DFT results

Q: What does DFT-r2SCAN give for Heusler MnCo2Si in Fm-3m (+4.5% biaxial strain in the (110) plane, other dimensions held)?
A: The lowest zone-center optical phonon frequency (negative if imaginary) is 222.2 cm^-1.

Q: What does TPSS give for AgAlTe2 in P42/m?
A: The calculated lowest direct band-gap energy E_dir is 2.477 eV.
Measurements on AgAlTe2 (I-42d) find a band gap of 2.27 eV.

Q: What does PET-OMAD-S (machine-learned potential) give for MgHfSiO5 in Cc, no. 9 (at p = 12 GPa)?
A: The volume per atom is 11.0 Å³/atom.

Q: What does WC give for TaCoIr2 in I-4m2, no. 119?
A: The density of states within about 0.2 eV of the Fermi energy is 0.923 states/eV per atom and the mean Fermi velocity ⟨vF⟩ is 2.666 10⁵ m/s.

Q: What does DFT-r2SCAN give for ordered Sn1.5Si1.5N4 in R-3m, no. 166?
A: The calculated lowest direct band-gap energy E_dir is 2.131 eV.

Q: What does TM give for BaB2GeO6 in R-3, no. 148 (remark: doubtful)?
A: The hole effective mass (harmonic mean over directions) is 2.412 m_0.

Task: estimate the DSH result for RbCaH2F in P4/mmm, no. 123.
Answer: calculated E_gap 6.17 eV

Q: What does DFT-r2SCAN give for chalcopyrite ZnGeN2?
A: The electron effective mass is 0.18 m_0.

Task: estimate the DFT-HSE06 result for PbCdSnS3 in P3m1, no. 156 (biaxial ε∥ = +1.5%, (0001) plane).
Answer: ε⊥ (normal to the (0001) plane) -1.521 %

Task: estimate the r2SCAN+D3(BJ)-ATM result for CsRbLi2Zn2O4 in C222 (+2% uniaxial strain along [001], other dimensions held).
Answer: lowest zone-center optical phonon frequency (negative if imaginary) 47.64 cm^-1, orientationally averaged electronic relative permittivity εr,∞ 3.422 and n_avg (long-wavelength limit, mean over directions) 1.850

Q: What does HSE06+D3(BJ) give for Ti3SSe3Te2 in P3m1, no. 156?
A: The volume per atom is 21.2 Å³/atom.

Task: estimate the DFT-r2SCAN result for CdSiP2 in I-42d.
Answer: ΔEf -0.29 eV/atom
As measured, it has a formation enthalpy of -108.8 kJ/mol.

Q: What does r2SCAN+rVV10 give for Cu2CdSnS2Se2 in C2, no. 5 (biaxial ε∥ = +1.5%, (001) plane)?
A: The strain energy per atom is 2.621 meV per atom and the mean in-plane stress (negative in compression) is 1.244 GPa.

Task: estimate the r2SCAN+D3(BJ)-ATM result for ordered In0.2Ga0.8Sb in Imm2, no. 44.
Answer: volume per atom 29.6 Å³/atom

Task: estimate the optB88-vdW result for SrAgP in P63/mmc, no. 194.
Answer: volume per atom 23.8 Å³/atom
Experiment gives it a volume of 23.09 Å³/atom (diffraction).

Task: estimate the MACE-MPA-0 (machine-learned potential) result for Lu2Rh3Ge in R-3m, no. 166.
Answer: bulk modulus K 147 GPa

Task: estimate the PBEsol on HSE06 bands + spin-orbit coupling result for GeSi5 in P3m1, no. 156.
Answer: Tr(μh)/3 at T = 300 K 987.0 cm2/V·s, hole mobility within the (001) plane at 300 K 1153 cm2/V·s, μh (∥ c, 300 K) 654.9 cm2/V·s, mean μp within the strained plane at T = 300 K 1153 cm2/V·s and μh (300 K, perpendicular to the strained plane) 654.9 cm2/V·s

Task: estimate the LC-ωPBE result for Ba2LaNbO6 in C2/m, no. 12 (uniaxial strain ∥ [100]: +2%).
Answer: calculated lowest direct band-gap energy E_dir 10.11 eV, strain energy per atom 3.193 meV per atom and stress along the uniaxial loading direction (positive for tension) 3.158 GPa

Task: estimate the DFT-PBEsol result for Li2BaSiS4 in I-42m, no. 121 (in the Li2RaSiS4 lattice).
Answer: εs 9.5

Q: What does r2SCAN+SOC give for Rb2TeO3 in P321, no. 150 (biaxial ε∥ = +1.5%, (0001) plane)?
A: The calculated lowest direct band-gap energy E_dir is 4.090 eV.

Task: estimate the WC result for Ca2MgNBi in P4/mmm, no. 123 (in the Ca2MgNSb lattice).
Answer: lowest zone-center optical phonon frequency (negative if imaginary) 88.62 cm^-1

Task: estimate the DFT-r2SCAN result for ordered Cs0.5K0.5ZnP in P-3m1, no. 164.
Answer: electron effective mass 0.43 m_0

Task: estimate the r2SCAN+SOC result for Ti2Mo in Fmmm, no. 69 (in the V2Mo lattice).
Answer: density of states within about 0.2 eV of the Fermi energy 1.327 states/eV per atom and mean Fermi velocity ⟨vF⟩ 3.264 10⁵ m/s

Q: What does PET-OMAD-S (machine-learned potential) give for Cu2SnS3 in Imm2, no. 44 (at p = 12 GPa)?
A: The lowest zone-center optical phonon frequency (negative if imaginary) is 32.45 cm^-1.

Q: What does Hartree-Fock give for ordered Ga0.75Al0.25As0.5Sb0.5 in R3m, no. 160 (uniaxial strain ∥ [1-100]: -1%)?
A: The volume per atom is 26.8 Å³/atom.

Task: estimate the HISS+SOC result for ZnGa2SeS3 in Cm, no. 8.
Answer: polycrystalline P-wave velocity 4.782 km/s, isotropic aggregate VS 2.771 km/s and Debye temperature (elastic) 329.5 K

Task: estimate the DFT-r2SCAN result for MnSTe in F-43m (remark: without LO-TO splitting).
Answer: highest-frequency Γ mode without LO–TO splitting 476 cm^-1

Task: estimate the DFT-PBEsol result for Ca4MgTe4S in Immm, no. 71.
Answer: ΔEf -1.56 eV/atom

Q: What does PBEsol+D3 give for MgGa2Se4 in P-42m, no. 111?
A: The bulk modulus K is 45 GPa.

Q: What does r2SCAN+D3(BJ) give for PdCu2 in C2/m (at 4 GPa)?
A: The density of states within about 0.2 eV of the Fermi energy is 0.302 states/eV per atom.

Q: What does HSEsol give for HfPt3S8 in P-3m1, no. 164?
A: The calculated E_gap is 0.90 eV.

Q: What does DFT-HSE06 give for orthorhombic LaInO3 (uniaxial strain ∥ [100]: -1.5%)?
A: The calculated lowest direct band-gap energy E_dir is 4.364 eV, the strain energy per atom is 1.640 meV per atom and the stress along the uniaxial loading direction (positive for tension) is -2.486 GPa.